DFT results

L21 MnCo2Ge, +1.5% isotropic strain within the (001) plane by MS-PBEl => average volume per atom 12 Å^3/atom
V2CrMn (P4/mmm, #123) by HSE06 => average volume per atom 12 Å^3/atom
Ir2CoPt (P4mm, #99), ferromagnetic alignment by r²SCAN (remark: doubtful) => average volume per atom 14 Å^3/atom
Ta4Ga3Al (Pmm2), +0.5% uniaxial strain along [001] by PBEsol => average volume per atom 16 Å^3/atom
Ga4Al2AsSb5 (C2, #5), -1% isotropic strain within the (001) plane by r²SCAN => average volume per atom 28 Å^3/atom
B2Al4P3Sb3 (P-4m2, #115) by r²SCAN => average volume per atom 21 Å^3/atom
yttrium hypocarbide electride by BEEF-vdW => average volume per atom 23 Å^3/atom; vs experiment: volume 22.71 Å³/atom (diffraction)
MoW6 (C2/m, #12) by WC => average volume per atom 16 Å^3/atom
Ti4MoCu3 (P4/mmm, #123), uniaxial strain ε = -0.8% along [100] by r²SCAN => average volume per atom 15 Å^3/atom
CuFe2Si (Fm-3m, #225) by LDA => average volume per atom 10 Å^3/atom
CrTi3C2N2 (P3m1, #156) by MACE-MPA-0 (machine-learned potential) => average volume per atom 10 Å^3/atom
sulphur (S) (C2/m, #12), P = 4 GPa by r2SCAN+D3(BJ) => average volume per atom 20 Å^3/atom; vs experiment: S (Fddd) at ambient pressure: volume 26.15 Å³/atom (293 K, diffraction)
Cs3Ag2Cl3IBr (I-4m2) by HSE06 => average volume per atom 40 Å^3/atom
elemental selenium (Se) (Cmme, #67), P = 4.5 GPa by r2SCAN+D3(BJ) (remark: doubtful: the cell's symmetry or starting geometry may have kept it from a lower structure) => average volume per atom 22 Å^3/atom; vs experiment: Se (P21/c) at ambient pressure: volume 30.28 Å³/atom (diffraction)
niobium subcarbide (Nb2C) (P-3m1, #164), -1% isotropic strain within the (11-20) plane by HSE06 => average volume per atom 14 Å^3/atom
CsRbNaAs (P63mc), at 1 GPa by r2SCAN+D3(BJ)-ATM => average volume per atom 35 Å^3/atom
cassiterite (stannic oxide), -1.5% isotropic strain within the (100) plane by rigid-ion Morse (force field) => average volume per atom 12 Å^3/atom; vs experiment: unstrained SnO2 (P42/mnm): volume 11.91 Å³/atom (diffraction)
Sn3Zr2SSe9 (P3m1) by PET-MAD-S 1.6+D3(BJ) (machine-learned potential) => average volume per atom 26 Å^3/atom
CS14 (R-3m) by HSE06+D3 => average volume per atom 28 Å^3/atom; vs experiment: volume 25.30 Å³/atom (diffraction)
RbVBr3 (P63/mmc), -1.5% uniaxial strain along [1-100] by PBEsol => average volume per atom 29 Å^3/atom; vs experiment: unstrained RbVBr3 (P63/mmc): volume 29.85 Å³/atom (diffraction)
SrIr2P2 (I4/mmm, #139), uniaxial strain ε = -3% along [110] by HSE06 => average volume per atom 18 Å^3/atom
UGeSe (I4/mmm), +1.5% uniaxial strain along [001] by PBEsol => average volume per atom 21 Å^3/atom; vs experiment: unstrained UGeSe (I4/mmm): volume 21.87 Å³/atom (diffraction)
SnInO4 (I-4m2, #119), -2.4% isotropic strain within the (110) plane by PET-OMat-S (machine-learned potential) => average volume per atom 15 Å^3/atom
InGaAsSb (P4/mmm, #123), P = 0.5 GPa by LDA => average volume per atom 22 Å^3/atom